DFT results

compound & symmetry & case & theory & remark & result & measured \\
\hline
PdPtGe2S8 & C2/m & - & r2SCAN+D3(BJ) & - & average volume per atom 19.1 Å^3/atom & - \\
Sr$_{3}$Au$_{2}$Ga$_{4}$(110) slab & C2/m & slab thickness = 8.3 Å & DFT (PBEsol) & - & E$_{surf}$ 0.82 J m-2 & - \\
Au7Ag6 & R-3m & (10-11) surface, 13.9 Å film & r2SCAN meta-GGA & - & vacuum work function 4.62 eV & - \\
iodargyrite (silver iodide) & - & - & DFT (PBEsol) & - & average volume per atom 33.5 Å^3/atom & volume 34.03 Å³/atom (diffraction) \\
stannite Cu2CdGeSe4 & I-42m & As substituting for Ge, 1 in 5 & HSE06 hybrid DFT & - & calculated E$_{gap}$ (HOMO-LUMO) 0.227 eV; cell spin magnetic moment 0.999 μB; largest single-site spin moment (m$_{max}$) 0.119 μB & - \\
Nb3Ag2 & I4/mmm & (110) surface, 9.5 Å film & HSE06 hybrid DFT & - & calculated energy band gap 0.00 eV & - \\
Li$_{2}$CaI$_{4}$(110) slab & C2/m & slab thickness = 13.0 Å & LAK & doubtful: it includes the strain energy of another functional's geometry & E$_{surf}$ 0.23 J m-2 & - \\
Pt$_{9}$In$_{2}$Bi & P4/mmm & - & r2SCAN-L & - & D(E) averaged from about 0.4 eV below to about 0.4 eV above E$_{F}$ 0.512 states/eV per atom & - \\
CaPt$_{2}$In$_{7}$ & Fmmm & Pb$_{In}$ (12-fold site), 1/21 substitution & r2SCAN meta-GGA & - & unit cell dimension a 6.547 Å; b 6.544 Å; length of lattice vector c 21.80 Å; average distance from the dopant site to its 12 nearest neighbors 3.303 Å; ΔV/V (per-atom volumes) 0.812 % & - \\
Ga$_{4}$S$_{3}$Te$_{3}$ & Cm & nanosheet, 1 monolayer & HSE06+D3(BJ) & doubtful & vacuum work function 5.03 eV & - \\
LaAu$_{2}$ZnAl & F222 & - & HSE06 hybrid DFT & - & calculated energy band gap 0.00 eV & - \\
YPdCd & P$\bar{6}$2m & - & PET-MAD-S 1.6 (machine-learned potential) & - & K$_{0}$ 78 GPa & - \\
LaCuZnGa$_{2}$ & I$\bar{4}$m2 & - & DFT (PBEsol) & - & enthalpy of formation -0.49 eV atom⁻¹ & - \\
CoAlGe & P4/nmm & - & LAK & - & calculated energy band gap 0.00 eV & - \\
HgZnSn$_{2}$Sb$_{4}$ & I$\bar{4}$ & In$_{Sn}$ (site 2 of 2), 1/8 substitution & r2SCAN meta-GGA & - & unit cell dimension a 6.410 Å; length of lattice vector c 12.89 Å; average distance from the dopant site to its 4 nearest neighbors 2.829 Å; ΔV/V (per-atom volumes) -0.345 % & - \\
IrSbTe & P213 & (001) surface, 12.8 Å film & N12-SX & - & E$_{vac}$ − E$_{VBM}$ 4.92 eV & - \\
SrInAlGe$_{2}$ & P3m1 & - & optB88-vdW & doubtful: it includes the strain energy of another functional's geometry & enthalpy of formation -0.35 eV atom⁻¹ & - \\
rhombohedral neodymium oxyfluoride(0001) slab & - & slab thickness = 19.5 Å & DFT (PBEsol) & - & nearest-neighbor distance averaged over all atoms 2.374 Å; z$_{max}$ − z$_{min}$ of the slab's atomic positions 17.68 Å; shortest interatomic distance d$_{min}$ 2.316 Å & - \\
SrMg6Au4 & P-6m2 & neutral Mg vacancy (11-fold site), 33-atom cell, from the pure elements & HSE06 hybrid DFT & doubtful: it includes the strain energy of another functional's geometry & defect formation enthalpy ΔH$_{f}$ 1.46 eV & - \\
zircon-type ZrSiO$_{4}$ & - & Se$_{O}$, 1/32 substitution & r2SCAN+D3(BJ)-ATM & doubtful: the cell isn't fully relaxed & ΔE$_{sub}$ 7.01 eV & - \\
Ti$_{4}$V$_{2}$C$_{3}$N$_{3}$ & P4mm & - & TM & - & D(E) averaged from about 0.4 eV below to about 0.4 eV above E$_{F}$ 0.419 states/eV per atom & - \\
Ti2Ir2Co2ZnAl & P-4m2 & neutral Zn-on-Ti antisite (site 1 of 2), 32-atom cell, from the pure elements & PET-OMat-S (machine-learned potential) & - & defect formation enthalpy ΔH$_{f}$ 1.39 eV & - \\
pseudo-hollandite TlCr$_{5}$Se$_{8}$ & - & neutral v$_{Se}$ (site 4 of 4), pure-element reservoirs, 28-atom supercell & r2SCAN meta-GGA & - & defect formation enthalpy ΔH$_{f}$ 2.37 eV & - \\
Ru$_{2}$IrSi$_{3}$(101) slab & P4/mmm & slab thickness = 8.4 Å & r2SCAN meta-GGA & - & E$_{surf}$ 1.83 J m-2 & - \\